Calculated properties

| crystal | space group | case | method | result | measured |
|---|---|---|---|---|---|
| MoWZn2O6 | #14 | - | r2SCAN+U shifted to the HSE06 gap | long-wavelength index of refraction 2.46; high-frequency dielectric constant 6.03; refractive index at a wavelength of 589 nm 2.89; birefringence in the long-wavelength limit 0.246; birefringence at 589 nm 0.708; photon energy hν at the 1 per micron onset of direct absorption 1.83 eV | - |
| C12H12Cl2N2O3 | P-1 | - | r2SCAN+rVV10 | electron band mass 36.00 m_0 | - |
| cadmium(II) iodate | #19 | - | r2SCAN+rVV10 | ⟨V_Bader⟩(Cd) 14.6 Å³; ⟨V_Bader⟩(I) 16.2 Å³; ⟨V_Bader⟩(O) 15.4 Å³ | - |
| K2PtN4O8Cl2 | #14 | - | DFT-r2SCAN | cohesive energy including spin-orbit coupling 3.78 eV/atom | - |
| Ga2ZnBaGe | #44 | - | DFT-r2SCAN | (ρλ)_max (worst transport axis) 45.0 ×10⁻¹⁶ Ω m² | - |
| In6Ba | #125 | - | DFT-r2SCAN | mass per unit volume 6.56 g/cm³ | - |
| Pd2Sr2Ba | #36 | - | r2SCAN+rVV10 | second-order elastic constant C44 11.5 GPa; second-order elastic constant C55 20.3 GPa; second-order elastic constant C66 3.7 GPa | - |
| SnAl3In2Sr5 | #187 | 119Sn Mössbauer spectrum | DFT-r2SCAN | δ(Sn) relative to CaSnO3 or SnO2 1.95 mm/s; Sn quadrupole splitting -0.31 mm/s; Sn-site Vzz 3.75 ×10²¹ V/m²; asymmetry parameter of the electric field gradient at Sn 0.00 | - |
| Ca3AgO4 | Cmmm | - | r2SCAN shifted to the HSE06 gap | long-wavelength index of refraction 2.42; high-frequency dielectric constant 5.87; refractive index at a wavelength of 589 nm 1.57; birefringence in the long-wavelength limit 0.245; birefringence at 589 nm 0.145; photon energy hν at the 1 per micron onset of direct absorption 1.47 eV | - |
| Bi2Sr3O | #63 | - | r2SCAN+rVV10 | 450 nm reflectance 22 %; 550 nm reflectance 39 %; 633 nm reflectance 40 %; 650 nm reflectance 40 % | - |
| Cr2BeB2 | P4/mbm | - | DFT-r2SCAN | average volume per atom 8 A^3/atom | - |
| Y2Zn5Al3 | Ibam | - | DFT-r2SCAN | absorption cross section per particle volume (C_abs/V) for a small sphere immersed in water, 400 to 700 nm 13 μm²/μm³; absorption cross section per particle volume (C_abs/V) for a small sphere immersed in water, 700 to 1350 nm 6.4 μm²/μm³ | - |
| Y4LaAs5 | #12 | - | r2SCAN+rVV10 | per-atom electron population of the occupied As(4p) states 4.0; centroid of the occupied As 4p PDOS (EF = 0) -2.12 eV | - |
| Pd12Te | #2 | - | DFT-r2SCAN | formation enthalpy -0.1 eV/atom | - |
| CrTl3Se3 | #11 | - | DFT-HSE06 | calculated minimum direct band gap 0.81 eV | - |
| Ba4FeOs2O12 | R-3m | - | DFT-r2SCAN | shortest Os–O bond length 1.84 angstrom; shortest Fe–O bond length 2.05 angstrom; shortest Ba–O bond length 2.77 angstrom | - |
| Mo4Co5Na2O16Cl4 | #2 | - | r2SCAN+U | shortest Mo–O bond length 1.72 angstrom; shortest Co–O bond length 2.02 angstrom; shortest Na–O bond length 2.36 angstrom; shortest Co–Cl bond length 2.43 angstrom | - |
| FeCoSb4O12 | #65 | - | r2SCAN+U | ⟨V_Bader⟩(Co) 8.9 Å³; ⟨V_Bader⟩(Fe) 9.1 Å³; ⟨V_Bader⟩(Sb) 9.0 Å³; ⟨V_Bader⟩(O) 12.6 Å³ | - |
| NiCo9Cr2 | #123 | - | DFT-r2SCAN | magnetic moment at the Cr site -2.88 μB; magnetic moment at the Ni site 0.82 μB | - |
| Ba6Te3SCl2 | #12 | - | r2SCAN+rVV10 | (ρλ)_max (worst transport axis) 34.7 ×10⁻¹⁶ Ω m² | - |
| Ta3Nb3Ir2 | R32 | - | DFT-r2SCAN | CIE 1976 lightness 84; CIELAB red-green coordinate a* 1; color parameter b* -1; C*ab 1 | - |
| monoclinic copper germanium sulphide | #9 | - | DFT-HSE06 | calculated E_gap 1.2 eV | band gap 1.59 eV (exciton photoluminescence) |
| Na2Sn(C2O4)2 | C2/c | - | r2SCAN shifted to the HSE06 gap | long-wavelength index of refraction 1.71; high-frequency dielectric constant 2.94; refractive index at a wavelength of 589 nm 1.75; birefringence in the long-wavelength limit 0.126; birefringence at 589 nm 0.133; νd 30 | - |
| Ga3MgSc2 | #69 | - | DFT-r2SCAN | bare conduction-electron plasma energy Ep 3.46 eV; lowest principal unscreened plasma frequency 3.09 eV; lowest volume plasmon energy Ep 13.99 eV; solar absorptance of an opaque sample 44 %; T_lum (film thickness 10 nm) 22 %; width of the hyperbolic frequency range 0.00 eV | - |
| GaIn4Zn3Ba2 | #115 | - | DFT-r2SCAN | bare conduction-electron plasma energy Ep 4.72 eV; lowest principal unscreened plasma frequency 3.43 eV; lowest volume plasmon energy Ep 10.62 eV; plasmonic quality factor −ε1/ε2 at 633 nm 0.23; solar absorptance of an opaque sample 38 %; T_lum (film thickness 10 nm) 25 % | - |
| Pd4Ca2Sb3 | #64 | - | DFT-r2SCAN | CIE 1976 lightness 74; CIELAB red-green coordinate a* 3; color parameter b* 7; C*ab 8 | - |
| Ir3Mg13 | #167 | - | DFT-r2SCAN | real permittivity ε′ at 633 nm -1.1; optical dielectric constant (imaginary part, 633 nm) 14 | - |
| ZnNiZrSc | #216 | - | DFT-r2SCAN | spectral position of the reflectivity minimum 620 nm; dip reflectance 38 % | - |
| AgPt3Pd2 | #164 | - | DFT-r2SCAN | mean net atomic charge of Pd from Bader analysis 0.11 e; mean net atomic charge of Pt from Bader analysis -0.15 e; mean net atomic charge of Ag from Bader analysis 0.21 e | - |
| MnCr4V5 | #123 | - | DFT-r2SCAN | real permittivity ε′ at 633 nm 17; optical dielectric constant (imaginary part, 633 nm) 23 | - |
| BaAsSe3 | #33 | - | r2SCAN+rVV10 | ωp 1.59 eV; rms electron group velocity at EF 3.49 ×10⁵ m/s; interconnect figure of merit ρλ 75.1 ×10⁻¹⁶ Ω m²; smallest principal plasma frequency 0.35 eV; plasma frequency along the direction where it is highest 2.68 eV; ρλ along the most favorable axis 27.1 ×10⁻¹⁶ Ω m² | - |
| Sn2RhCoTi2Li2 | #115 | - | DFT-r2SCAN | r2SCAN gap without SOC 0.93 eV | - |